First-principles data

Crystal  Space group  Method  Atomic volume at 300 K with phonon contributions (PBEsol) [Å3/atom]  experiment
α-LiAlO2  R-3m  PBEsol, at 300 K with vibrations  8.21  LiAlO2 (P41212): volume = 10.52 Å³/atom (diffraction)
orthorhombic Ba3Cs2GeCl4  Immm, No. 71  PBEsol, at 300 K with vibrations  38.15  -